CdHfSi₂O₇ (C2) by PBEsol => volume 12.2 Å³ per atom
zirconium nitride (P6₃/mmc), -1% uniaxial deformation along [0001] by PBEsol => volume 12.2 Å³ per atom; vs lab value: unstrained ZrN (Fm-3m): volume 11.99 Å³/atom (diffraction)
TaVS₅ (Pm) by PBEsol => density of states within about 0.2 eV of the Fermi level 0.490 states/eV per atom
ordered Sn₀.₂₅Si₀.₂₅Ge₀.₅ (P3m1), (0001)-plane biaxial strain: +3%, cell clamped out of plane by GFN1-xTB (tight binding) (remark: without LO-TO splitting) => highest zone-center phonon 281 cm⁻¹
HfTaW4 (F-43m) by SevenNet-l3i5 (machine-learned potential) (remark: without LO-TO splitting) => highest zone-center phonon 249 cm⁻¹
arsenic triiodide (P6₃) by PET-OMat-S+D3(BJ) (machine-learned potential) => volume 38.8 Å³ per atom; vs lab value: AsI3 (R-3): volume 40.19 Å³/atom (diffraction)
HgMg₂S₂Se (P3m1) by LDA (remark: doubtful; without LO-TO splitting) => highest zone-center phonon 364 cm⁻¹
RbSrBr2I (P4/mmm) by PBE+SOC (remark: without LO-TO splitting) => highest zone-center phonon 164 cm⁻¹
Ge2ZrTiO6 (R3m), -1.2% uniaxial strain along [0001] by PBE => volume 13.6 Å³ per atom
ordered ZnSn₀.₅Ge₀.₅O₃ (R3), (0001) plane strained biaxially by +1.5% by r2SCAN => hole mass (harmonic mean over directions) 3.732 m_e
IrCo₂PtSi₄ (Pm), in the unit cell of IrCo₂NiSi₄ by PBEsol => density of states within about 0.2 eV of the Fermi level 0.327 states/eV per atom
Mn₃Ge (Pm3̄n), -2% uniaxial deformation along [001] by SevenNet-l3i5 (machine-learned potential) => volume 12.0 Å³ per atom